Computed values

PBE gives KSr₄Co₁₀As₁₀ (space group No. 87) a largest single-site spin moment (m_max) of 0.440 Bohr magnetons.
In experiments on LaPt2 (Fd-3m), the Debye temperature is 236 K. PBE gives C15 LaPt₂ (space group No. 227) a Voigt-Reuss-Hill Poisson ratio ν_VRH of 0.309, a longitudinal acoustic velocity (polycrystalline average) of 4.091 km/s, a transverse sound velocity vt of the polycrystalline aggregate of 2.150 km/s and a Debye temperature from elastic wave velocities of 263.1 K.
PBEsol gives ordered Si₀.₅Ge₀.₅ (space group No. 11) (ε_biax = -1.2% in the (001) plane) (remark: doubtful: the gap is so narrow that the bands may be inverted) an effective mass of electrons of 0.27 m_0.
PBEsol gives Fe2PtCo (space group I4/mmm) a crystal density of 12.51 g/cc, a mean nearest-neighbour distance of 2.577 Å, a lattice parameter a of 3.656 Å, a unit-cell parameter c of 7.262 Å and a mean Co-site bond distance (CN = 12) of 2.580 Å.
Experimentally, SiC (3C (zinc blende), F-43m) at ambient pressure has a highest zone-centre phonon of 797.5 cm⁻¹ (292 K, FTIR reflectance). Tersoff (force field) predicts that 4H-silicon carbide (space group No. 186) (at 7.5 GPa) (remark: without LO-TO splitting) has a highest-frequency Γ mode without LO–TO splitting of 1012 cm-1.
PBE gives PtPdGeSi (space group No. 99) a Fermi velocity averaged over the Fermi surface of 8.107 10⁵ m/s.
rev-vdW-DF2 predicts that ordered GeS₀.₅Se₀.₅ (space group No. 38) has a lattice parameter a of 3.965 Å, a lattice constant b of 3.951 Å, a unit-cell parameter c of 11.03 Å, a crystal density of 4.925 g/cc, a mean nearest-neighbour distance of 2.457 Å and a shortest Ge–X distance (X any atom) of 2.384 Å.
EAM (force field) predicts that TaWNi₆ (space group No. 187) (remark: without LO-TO splitting) has a highest-frequency Γ mode without LO–TO splitting of 297 cm-1.
PBE gives AgInBi (space group No. 44) (+2% axial strain along [010] at fixed cross-section) a density of states N(E) averaged over approximately EF ± 0.2 eV of 0.432 states/eV per atom and a Fermi velocity averaged over the Fermi surface of 9.366 10⁵ m/s.
PBE predicts that Y₂ScInN₄ (space group No. 139) (ε_biax = -2% in the (110) plane) (remark: without LO-TO splitting) has a highest-frequency Γ mode without LO–TO splitting of 552 cm-1.
Measurements on Sn (β (white, body-centred tetragonal), I41/amd) find a density of 7.29 g/cm³. PBEsol gives simple cubic tin a crystal density of 7.048 g/cc, a mean nearest-neighbour distance of 3.035 Å, a lattice parameter a of 3.035 Å and a mean Sn-site bond distance (CN = 6) of 3.035 Å.
r²SCAN predicts that ordered Hg₀.₅Zn₀.₅S (space group No. 156) has an atomic volume of 23 A^3/atom.
PBE+D3(BJ) gives ordered WS₁.₅Te₀.₅ (space group No. 44) (ε_biax = +1.6% in the (010) plane) an atomic volume of 20 A^3/atom.
PBEsol predicts that CaCu5-type LaNi5 (space group P6/mmm) has a magnetization M of 0.2 Bohr magnetons per atom.
In experiments on YF3 (Pnma), the static permittivity is 15.8 (along c, 295 K, polarized infrared reflectance). PBEsol predicts that yttrium fluoride (space group No. 221) (initialized in Pm-3m symmetry) has a total (electronic + ionic) dielectric constant of 6.
PBEsol predicts that ZnCr2O4 (space group Fd-3m) (remark: not the ground state) has a magnetization M of 0.9 Bohr magnetons per atom.